Computed values

compound & symmetry & system & functional & result & expt. \\
\hline
ordered Zr$_{0.5}$Ti$_{0.5}$O$_2$ & Cm & - & DFT (PBEsol) & calculated direct band gap 3.253 eV & Zr0.5Ti0.5O2 (alloy, Pbcn): band gap 3.65 eV (diffuse reflectance at room temperature) \\
HfSnO4 & Cmmm & - & DFT (PBEsol) & lowest zone-centre optic mode frequency (negative when imaginary) 119.2 1/cm & - \\
Li7 O6 Ta1 & R3 & - & MACE-MPA-0 (machine-learned potential) & V/N 9.6 Å3/atom & - \\
niobium phosphide (NbP) & I4$_1$md & (100)-plane biaxial strain: +1% & PET-MAD-S 1.6 (machine-learned potential) & lowest zone-centre optic mode frequency (negative when imaginary) 172.3 1/cm & - \\